Computed values

With LDA (VWN), we obtain for LuAuOS (space group Cmme) a calculated band gap of 0.24 eV.
Calculations on AuTlBr4 (space group C2/m) with CAM-B3LYP yield a calculated band gap of 4.12 eV.
With evGW0@r²SCAN, we obtain for MgCs2I2Br2 (space group I4/mmm) a calculated band gap of 5.81 eV.
Calculations on Sn2Pb3MgS6 (space group P3m1) (same cell size and shape as MgPb3Sn2Se6) with r2SCAN yield a calculated band gap of 1.11 eV.
Calculations on KHO (space group P2_1) with DD-RSH-CAM yield a calculated band gap of 8.57 eV.
Calculations on AlSc2Si2 (space group Immm) with HSEsol yield a calculated band gap of 0.00 eV.
Calculations on strontium zinc oxide (space group Pnma) with HSE06 yield a calculated band gap of 3.86 eV. Measurements on SrZnO2 (Pnma) find a band gap of 3.95 eV (nanostructure, optical absorption edge).
With HSE06, we obtain for Bi2CaSrB2S8 (space group Cm) a calculated band gap of 2.79 eV.
Calculations on orthorhombic cesium lead tribromide (under uniaxial strain of +2.4% in the [100] direction) with TPSS yield a calculated band gap of 3.11 eV.
Calculations on rhombohedral BiBa2SbO6 (+1% (0001) biaxial strain) with HSE06 yield a calculated band gap of 2.86 eV.
With LDA, we obtain for Cu4CaAs2 (space group R-3m) (shear strain of +4.5% between the [0001] and [1-100] directions) a calculated band gap of 0.00 eV.
Calculations on SnCs2H6 (space group Fm-3m) with AM05 yield a calculated band gap of 1.76 eV.
Calculations on ZrSnO4 (space group Cmmm) (at 4 GPa) with HISS yield a calculated band gap of 5.15 eV.
With PBEsol, we obtain for NbRb3SeTe3 (space group R3m) (+2.4% (0001) biaxial strain) a calculated band gap of 1.23 eV.
With PBEsol, we obtain for Lu2C3N6 (space group R32) (+2.25% (10-10) biaxial strain) a calculated band gap of 3.45 eV.
Calculations on Ag2Ca (space group Imma) (+3% (010) biaxial strain) with PBEsol yield a calculated band gap of 0.00 eV.